Simulation summary

Crystal & Symmetry & Case & Method & Remark & Result & observed \\
\hline
strontium gold copper germanide SrAuCuGe₂ & I4̄m2 & point defect Sn(Ge), substitution level 1/10 & PET-MAD-S 1.6 (machine-learned potential) & - & substitutional energy 0.1 eV & - \\
W-Cr compound WCr₄ & I4/m & point defect Hᵢ⁰, supercell of 25 atoms & DFT (r2SCAN) & - & max. displacement of host atoms 0.078 Å & - \\
CoO8Cl2 & - & Se substituting for Cl in a sheet, 1 in 6 & hybrid DFT (HSE06) & doubtful & ionisation energy 8.6 eV & - \\
Ta-W compound Ta₃W & R3̄m & (0001) slab, film 5.6 angstroms in thickness & TM & - & vacuum work function 3.8 eV & - \\
indium gallium aluminum arsenide InGa₂AlAs₄ & I4̄ & - & hybrid DFT (HSE06) & - & theoretical VBM–CBM gap 1.4 eV & - \\
Pb₄SSe₄Sn & I4/m & - & EV93 & - & hole effective mass mh* harmonically averaged over directions 0.137 m0 & - \\
Cd₃HgS₂Se₂ & Amm2 & - & DFT (r2SCAN) & - & V/N 27 Å3/atom & - \\
Mn-Fe compound Mn₂Fe & C2/m & (001) slab, film 11.2 angstroms in thickness & DFT (PBEsol) & - & vacuum work function 5.0 eV & - \\
Ti-Ta-W compound TiTa₅W₆ & Immm & (001) slab, film 13.6 angstroms in thickness & DFT (r2SCAN) & - & nearest-neighbor distance averaged over all atoms 2.740 Å; slab thickness d between the centres of the outermost atoms 11.28 Å; shortest interatomic contact 2.705 Å & - \\
ZrTa2SiC4 & P3m1 & Hf substituting for Zr, 1 in 4 & AM05 & - & D(E) averaged from about 0.4 eV below to about 0.4 eV above EF 0.441 states/eV per atom & - \\
modified-fluorite ruthenium(IV) oxide & - & point defect Si(Ru), substitution level 1/8 & DFT (r2SCAN) & - & lattice constant a 4.797 Å; mean distance between the dopant and its 6 nearest neighbours 1.841 Å; relative change in volume per atom -2.522 % & - \\
Ga₂SSe & R3m & atomically thin sheet, number of layers: 3 & HSE06@PBE & doubtful & CBM depth below vacuum 4.1 eV & - \\
Cu8P & I4/mmm & - & hybrid DFT (HSE06) & doubtful: it includes the strain energy of another functional's geometry & formation energy 0.0 eV per atom & - \\
Hf-Cr-Co compound Hf₃CrCo₈ & R3m & point defect Cr(Co)⁰ (site 4 of 4), supercell of 36 atoms & DFT (r2SCAN) & - & D(E) averaged from about 0.4 eV below to about 0.4 eV above EF 0.875 states/eV per atom; electron spin polarization in an energy window around EF -33.33 %; total magnetic moment per cell 40.84 μ_B; maximum local spin moment 3.362 μ_B & - \\
GaIn₅S₂Se₄ & P3m1 & point defect V(In)⁰ (site 3 of 5), 36-atom supercell, referenced to the pure elements & PET-OMAD-S+D3(BJ) (machine-learned potential) & - & E_form 2.2 eV & - \\
β-MnNi & - & point defect Bi(Ni), dopant: Bi, 25% & DFT (PBEsol) & doubtful & lattice constant a 2.992 Å; mean distance between the dopant and its 8 nearest neighbours 2.645 Å; relative change in volume per atom 13.46 % & - \\
indium aluminum sulfide InAlS₃ & C2/m & atomically thin sheet, number of layers: 2 & PBEsol+D3(BJ) & - & CBM depth below vacuum 5.2 eV & - \\
Pd-Cu-Sn compound Pd₂CuSn₄ & R3̄m & (101̄1) slab, film 7.4 angstroms in thickness & DFT (r2SCAN) & - & D(E) averaged from about 0.2 eV below to about 0.2 eV above EF 0.375 states/eV per atom & - \\
Sc-Co-Sn compound ScCo₂Sn & P4/mmm & - & MACE-MPA-0 (machine-learned potential) & - & V/N 15 Å3/atom & ScCo2Sn (Fm-3m): volume = 14.81 Å³/atom (diffraction) \\
beta-Si3N4 & P63/m & Ag substituting for Si, 1 in 18 & DFT (PBEsol) & - & substitutional energy 10.0 eV & - \\
S₄Te₂Ti₃ & C2/m & - & M06-SX & - & theoretical VBM–CBM gap 0.0 eV & - \\
strontium iron rhodium arsenide SrFeRhAs₂ & I4̄m2 & - & PET-OMat-S (machine-learned potential) & - & Hill-averaged shear modulus GH 30.11 GPa; Hill Young's modulus EH 78.71 GPa; second-order elastic constant C11 133.3 GPa; second-order elastic constant C12 53.92 GPa; second-order elastic constant C13 50.25 GPa; second-order elastic constant C33 70.84 GPa & - \\
tungsten iron phosphide W₂Fe₃P & P6₃/mmc & - & DFT (r2SCAN) & - & formation energy -0.1 eV per atom & - \\
Pt2BiTe3 & P-3m1 & Sb substituting for Bi, 1 in 6 & DFT (r2SCAN) & - & substitutional energy -0.1 eV & - \\
Al6P5As & C2 & - & r²SCAN+D3(BJ)-ATM & - & formation energy -0.7 eV per atom & - \\
AgGa2Se4 & P-42m & Mn substituting for Ag, 1 in 4 & HISS & - & D(E) averaged from about 0.4 eV below to about 0.4 eV above EF 0.156 states/eV per atom; electron spin polarization in an energy window around EF 66.51 %; total magnetic moment per cell 2 μ_B; maximum local spin moment 4.604 μ_B & - \\
InBiO4 & Cmmm & N substituting for O (next to 2 Bi and 1 In), 1 in 16 & DFT (PBEsol) & - & theoretical electronic gap between occupied and empty levels 0.000 eV & - \\
potassium tin bromide K₂SnBr₄ & C2/m & (100) slab, film 18.6 angstroms in thickness & HSEsol & - & theoretical direct band gap 3.267 eV & - \\
Sr-Ag compound Sr₄Ag & Fmmm & - & r²SCAN+rVV10 & - & V/N 44 Å3/atom & - \\
Ag₂BaS₂Se₂V & C2 & - & DFT (r2SCAN) & - & D(E) averaged from about 0.4 eV below to about 0.4 eV above EF 0.268 states/eV per atom; electron spin polarization in an energy window around EF 87.29 %; maximum local spin moment 1.179 μ_B & - \\
Al₈Ga₄La₂PdPt & I4/mmm & - & rMS-RPBEl & doubtful: the cell isn't fully relaxed & V/N 19 Å3/atom & - \\
CoPd5 & Cmmm & - & MEAM (force field) & - & Hill-averaged shear modulus GH 85.30 GPa; Hill Young's modulus EH 228.1 GPa; Voigt-Reuss-Hill Poisson ratio ν_VRH 0.337; isotropic aggregate VP 5.440 km s⁻¹; speed of sound (shear waves, polycrystal) 2.698 km s⁻¹; elastic-constant Debye temperature TD 374.4 K & - \\